First-principles data

monoclinic Ga2O3 (100), 18.2 Å thick layer by PBE+D3 => ionization energy 6.97 eV
C [Fd-3m], (111) surface, 18.6 Å film, hydrogen-capped by MS2 => ionization energy 3.69 eV
zinc blende CdTe (110), 4.6 Å thick layer by HSE06@PBE => ionization energy 5.76 eV; vs experiment: ionisation energy 5.8 eV ((110) face)
Bi3SbTe6, sheet by optB86b-vdW => ionization energy 5.41 eV
GeBiSbTe4 [R3m], two-dimensional (2D) nanosheet, 2-layer by LDA => ionization energy 4.80 eV
WMoS2Se2 [Pm], two-dimensional (2D) nanosheet, 3-layer by PBE+D3(BJ) (remark: doubtful) => ionization energy 5.77 eV
antifluorite Rb2Se (110), 11.5 Å thick layer by PBE+D3 => ionization energy 3.33 eV
As2Se3 [C2/m], two-dimensional (2D) nanosheet, 2-layer by PBE+D3(BJ) => ionization energy 5.12 eV
LiBSe2 (11-20) [P3m1], 8.8 Å thick layer by HSE06@PBE => ionization energy 4.95 eV
rutile GeO2 [P42/mnm], (100) surface, 4.4 Å film by HSE06 => ionization energy 9.89 eV
tetragonal SiS2 (110), 13.4 Å thick layer by HSE06 => ionization energy 7.51 eV
Pb3S2Se [C2/m], (100) surface, 19.3 Å film by GGA-PBEsol => ionization energy 4.37 eV
PbO [Pmn21], sheet, 3 layers by r²SCAN+D3(BJ) => ionization energy 4.78 eV
Ge3Si (11-20) [R3m], slab thickness 5.9 Å, H-passivated by PBE+D3 => ionization energy 4.56 eV
InGaAlAs3 [P3m1], (11-20) surface, 6.2 Å film by HSE06@PBE => ionization energy 5.46 eV
GeSiO4 (010) [Cmmm], 9.3 Å thick layer by GGA-PBE => ionization energy 7.53 eV